Computed values

Cd2TiGeO6 (R3), on the lattice of Mg2TiGeO6 by DFT (PBE) → calculated minimum direct band gap 2.960 eV
willemite-II Si3N4 (#220) by PBE0 → calculated minimum direct band gap 6.482 eV [experimental value: Si3N4 (cubic spinel, Fd-3m): band gap = 4.8 eV (powder, soft X-ray absorption and emission spectroscopy)]
ordered CdS0.5Se0.5 (#187), +2.4% biaxial strain in the (0001) plane by hybrid DFT (HSE06) → calculated minimum direct band gap 0.619 eV
marcasite-type OsP2, -1% uniaxial strain along [100] by GW (G0W0@PBE) → calculated minimum direct band gap 1.090 eV
GeSiO4 (P63), -1.5% biaxial strain in the (0001) plane by HSEsol → calculated minimum direct band gap 6.197 eV
Cs2Ge2Br3I3 (#47), at 0.5 GPa by HSE06@PBE → calculated minimum direct band gap 1.022 eV
vacancy-ordered double perovskite Rb2TeCl6 (#225), -3.6% biaxial strain in the (001) plane, other dimensions held by PBE0@PBE → calculated minimum direct band gap 4.263 eV
Mg6CdZnSe8 (#65), -0.5% biaxial strain in the (100) plane by DFT (LDA) → calculated minimum direct band gap 0.241 eV